Simulation summary

CaScAu [P-62m, no. 189] was studied in r²SCAN+SOC, where its energy of formation equals -0.44 eV per atom.
Mn5Co3Ni6 [Cm] was studied in PET-OMat-S (machine-learned potential), where its lowest optical phonon at the zone centre (negative if imaginary) equals 97.74 cm⁻¹.
MgRuIn [Amm2, no. 38] was studied in DFT-LDA, where its density of states within about 0.2 eV of the Fermi level equals 0.436 states/eV per atom.
BaCaMnO4 [I4mm] (+0.5% uniaxial strain along [001]) was studied in DFT (r2SCAN) (remark: doubtful), where its mean electron mass equals 0.41 electron masses.
Within hybrid DFT (HSE06), Cs$_{4}$Li$_{3}$AgTi$_{2}$Te$_{8}$ [C2, no. 5] ((001) plane strained biaxially by +2%, remaining dimensions unchanged) is found to have a calculated band gap of 2.15 eV.
Within DFT (PBEsol), LuInAl$_{2}$O$_{6}$ [P4/mmm, no. 123] is found to have a density of states within about 0.2 eV of the Fermi level of 0.099 states/eV per atom.
TaNb2 [Fd-3m] was studied in PET-OMat-S (machine-learned potential), where its volume equals 18.9 Å³ per atom.
TiInF$_{6}$ [R-3m, no. 166] was studied in DFT (PBEsol), where its mean distance to the nearest neighbour equals 1.956 Å and its mean distance from the Ti site to its 6 nearest neighbours equals 1.870 Å.
BeHgZn2Te4 [R3m] was studied in PET-OMAD-S (machine-learned potential) (remark: without LO-TO splitting), where its top optical phonon equals 468 cm⁻¹.
CaEuFe4Si4 [Cmmm] was studied in hybrid DFT (HSE06) (remark: doubtful), where its volume equals 17.2 Å³ per atom.
calomel (HgCl) was studied in r²SCAN+rVV10, where its calculated band gap equals 2.59 eV. In experiments on HgCl (I4/mmm), the band gap is 3.5 eV.
MgHf$_{3}$N$_{4}$ [Pm-3m, no. 221] was studied in BLYP, where its density of states within about 0.2 eV of the Fermi level equals 0.162 states/eV per atom, its shear modulus (Hill average) equals 165.1 GPa, its Young's modulus (Hill average) equals 400.6 GPa, its elastic constant C11 equals 462.4 GPa, its elastic constant C12 equals 117.8 GPa and its elastic constant C44 equals 160.5 GPa.
Within DFT (r2SCAN), InAl$_{2}$GaN$_{3}$As [Pm, no. 6] is found to have a mean distance from the N site to its 4 nearest neighbours of 2.037 Å.
TlNiAlF$_{6}$ [P312, no. 149] was studied in hybrid DFT (HSE06), where its calculated band gap equals 5.78 eV.
BaCaSbH [P63mc] was studied in optB88-vdW, where its shear modulus (Hill average) equals 14.04 GPa, its Young's modulus (Hill average) equals 36.21 GPa, its elastic constant C11 equals 48.98 GPa, its elastic constant C12 equals 22.51 GPa and its elastic constant C13 equals 21.59 GPa.
TaO$_{2}$ [Fmm2, no. 42] was studied in HSE06+D3(BJ), where its volume equals 12.1 Å³ per atom. As measured, TaO2 (I41/a) has a volume of 11.31 Å³/atom (diffraction).
Within HSE06+BSE, MgLa$_{2}$ZrO$_{6}$ [R-3, no. 148] (remark: doubtful) is found to have a binding energy of the lowest direct exciton of 0.695 eV, an energy of the lowest bright exciton of 5.527 eV, an onset of strong absorption (10 per μm) of 5.535 eV, a reflectance at 589 nm of 13.37 % and a refractive index at 589 nm of 2.153.
RbKBrI [P4/mmm, no. 123] (biaxial ε$_{∥}$ = +0.8%, (110) plane) was studied in DFT (PBEsol) (remark: without LO-TO splitting), where its top optical phonon equals 115 cm⁻¹.
Cu$_{3}$BS$_{4}$ [I-42m, no. 121] was studied in DFT (PBEsol), where its calculated band gap equals 0.00 eV.
InAl3AsSb3 [Pmm2] was studied in DFT (r2SCAN), where its calculated band gap equals 0.94 eV.
Within DFT (PBEsol), FeCo3Pd [P-1] (P-1 order with 62% unlike pairs) is found to have a net moment of 1.58 μB per atom.
Within vdW-DF-C09, Li$_{2}$CrBr$_{4}$ [C2/m, no. 12] (biaxial ε$_{∥}$ = -0.8%, (010) plane) is found to have a net moment of 0.00 μB per atom.
TiRu5CoAl5 [I-4m2] was studied in rev-vdW-DF2, where its density of states within about 0.4 eV of the Fermi level equals 0.687 states/eV per atom.
TaCo$_{5}$Zn$_{4}$ [P4/mmm, no. 123] was studied in DFT (PBEsol), where its volume equals 11.9 Å³ per atom.
Within DFT (PBEsol), HfTa$_{2}$TiO$_{8}$ [P2/m, no. 10] (remark: doubtful) is found to have a volume of 11.6 Å³ per atom.
Cu$_{2}$GeSe$_{3}$ [Cc, no. 9] (applied [100]–[010] shear of +3.6%) was studied in AM05 (remark: doubtful: the gap is so narrow that the bands may be crossed or inverted), where its calculated band gap equals 0.06 eV. Measurements on unstrained Cu2GeSe3 (Cc) find a band gap of 0.81 eV (300 K, optical absorption edge).
Within DFT (PBEsol), Li3ReO4 [Imm2] is found to have a lowest optical phonon at the zone centre (negative if imaginary) of -80.57 cm⁻¹.
Within optPBE-vdW, BaLi$_{4}$Se$_{3}$ [Cmcm, no. 63] is found to have a calculated smallest direct gap of 2.634 eV.
CuAlF$_{4}$ [P-43m, no. 215] (at 2 GPa) was studied in DFT-LDA, where its calculated band gap equals 0.46 eV.
Within N12, Sc$_{2}$Pt$_{8}$P [P4/mmm, no. 123] (at 4.5 GPa) is found to have a volume of 15.1 Å³ per atom.
Se$_{2}$Br [C2/m, no. 12] was studied in GW (G0W0 from r²SCAN), where its calculated band gap equals 1.15 eV.
COS [R3m, no. 160] was studied in HSE06+BSE, where its binding energy of the lowest direct exciton equals 4.183 eV and its energy of the lowest bright exciton equals 4.900 eV.